hexagonal delafossite CuScO₂
functional: AM05
volume: 12.7 Å3/atom
experiment: volume = 12.79 Å³/atom (250 K, diffraction)

monoclinic AgAlAs₂P₂ (C2, monoclinic), at p = 1.5 GPa
functional: GGA-PBEsol
remark: doubtful
mean clamped-ion dielectric constant: 15.67
direction-averaged n(0): 3.959

orthorhombic SrCaTi₂O₆ (Imm2, orthorhombic)
functional: SevenNet-l3i5 (machine-learned potential)
ΔH_f: -3.13 eV per atom

rhombohedral Y₂ScGaN₄ (R3̄m, rhombohedral), -4.5% strain applied along the [11̄00] axis
functional: r²SCAN
volume: 12.4 Å3/atom

orthorhombic TaNb₂C₃ (Immm, orthorhombic), +0.5% equibiaxial strain in (001)
functional: GGA-PBE
a: 3.187 Å
lattice parameter b: 4.497 Å
unit-cell parameter c: 9.488 Å
ρ: 9.838 g/cm^3
avg. NN distance r_NN: 2.240 Å
shortest Ta–neighbor distance in the first coordination shell: 2.230 Å

monoclinic ordered CdS₀.₁₂₅Se₀.₈₇₅ (Pm, monoclinic)
functional: Stillinger-Weber (force field)
volume: 27.3 Å3/atom

rhombohedral Al₃B₂As₅ (R3m, rhombohedral)
functional: GGA-PBEsol
ΔH_f: -0.07 eV per atom

hexagonal perovskite RbNiCl₃, -1.5% equibiaxial strain in (0001)
functional: r²SCAN
remark: doubtful
m_e*: 4.81 m_e

monoclinic ordered Mg₀.₂₅Zn₀.₇₅O (Pm, monoclinic), biaxially strained by +1.5% in the (010) plane, cell otherwise fixed
functional: PBEsol+D3
harmonic mean of the directional hole effective masses: 0.624 m_e

trigonal Cu₃Zn₃OS₅ (P3m1, trigonal), at p = 2 GPa
functional: PBE+D3(BJ)
volume: 16.7 Å3/atom

tetragonal ordered In₀.₅Ga₀.₅As (P4̄m2, tetragonal), lattice fixed to that of InGaP₂
functional: GGA-PBE
isotropic shear modulus μ (Hill approximation): 31.83 GPa
modulus of elasticity (Hill average): 85.66 GPa
c11: 143.5 GPa
c12: 53.62 GPa
c13: 78.79 GPa

In2ScGa2AlN6 (Cm), +1% uniaxial strain along [001], other dimensions held
functional: DFT-LDA
calculated band-gap energy: 1.28 eV

Sr2SnRuO6 (C2/m)
functional: GGA-PBE
remark: doubtful: it includes the strain energy of another functional's geometry
ΔH_f: -1.96 eV per atom

trigonal Cd₃S₂Se (P3m1, trigonal)
functional: Stillinger-Weber (force field)
isotropic shear modulus μ (Hill approximation): 37.68 GPa
modulus of elasticity (Hill average): 93.06 GPa
c11: 111.5 GPa
c12: 33.80 GPa
c13: 30.11 GPa
c33: 115.2 GPa

monoclinic In₂Ga₂P₃As (Cm, monoclinic)
functional: HSE06+D4
calculated smallest direct gap: 1.493 eV

Li2PbSrH6 (P4/mmm)
functional: GGA-PBE
ΔH_f: -0.16 eV per atom

rhombohedral CSi₃ (R3̄m, rhombohedral)
functional: PBEsol+SOC
calculated band-gap energy: 0.00 eV

trigonal InScAl₂N₄ (P3m1, trigonal)
functional: GGA-PBE
volume: 12.9 Å3/atom

rutile TiO₂ (P4₂/mnm, tetragonal), at p = 2.5 GPa
functional: HSEsol
calculated smallest direct gap: 3.229 eV
experiment: TiO2 (rutile, P42/mnm) at ambient pressure: smallest direct gap = 3.2 eV

trigonal HgZn₂O₃ (P3m1, trigonal)
functional: MACE-MPA-0 (machine-learned potential)
ΔH_f: -1.10 eV per atom

CsCl-type AgF
functional: vdW-DF-cx
volume: 12.9 Å3/atom
experiment: AgF (Fm-3m): volume = 14.89 Å³/atom (diffraction)

tetragonal AgCuCrF₆ (P4₂nm, tetragonal)
functional: PBE+U
calculated band gap on the k-point mesh, which may exceed the true gap (0 if below 0.1 eV): 0.00 eV

tetragonal V₃PdCu₃In (P4mm, tetragonal)
functional: DFT-LDA
volume: 13.2 Å3/atom

rhombohedral ordered Si₃.₅Ge₀.₅C₃ (R3m, rhombohedral), at p = 2 GPa
functional: DFT-LDA
volume: 11.6 Å3/atom

tetragonal TlInSSe (P4/mmm, tetragonal), +2.4% equibiaxial strain in (100)
functional: GGA-PBE
unit-cell parameter c: 5.989 Å
ρ: 6.834 g/cm^3
avg. NN distance r_NN: 2.956 Å
shortest Se–neighbor distance in the first coordination shell: 2.956 Å
longest Se bond length in the first coordination shell: 2.994 Å
out-of-plane strain ε_⊥ for the (100) orientation: -2.429 %

K2TaNbO6 (Pm)
functional: DFT-LDA
calculated smallest direct gap: 2.043 eV

hexagonal-diamond Ge (P63/mmc), +1.6% uniaxial strain along [11-20]
functional: GGA-PBEsol
remark: without LO-TO splitting
highest optical phonon frequency at Γ: 284 cm-1
experiment: unstrained Ge (4-layer polytype, P63/mmc): highest zone-centre phonon = 299 cm⁻¹ (powder, Raman)

CdInAlO4 (Imma), +2.25% shear strain between [001] and [100]
functional: SevenNet-l3i5 (machine-learned potential)
energy relative to the unstrained structure: 1.516 meV per atom
σ_shear: 1.718 GPa

PdCoO₂ delafossite
functional: GGA-PBEsol
remark: doubtful
density of electronic states g(E) within roughly 0.2 eV on either side of the Fermi level: 0.188 states/eV per atom

tetragonal Li₂InPTe (P4/mmm, tetragonal)
functional: PET-OMat-S (machine-learned potential)
bulk modulus K: 39 GPa

orthorhombic PbGe₇ (Pmm2, orthorhombic)
functional: GGA-PBE
volume: 26.0 Å3/atom

orthorhombic BiTaO₄ (Cmmm, orthorhombic)
functional: HSE06@PBE
calculated band-gap energy: 3.07 eV
experiment: BiTaO4 (phase not stated): band gap = 2.7 eV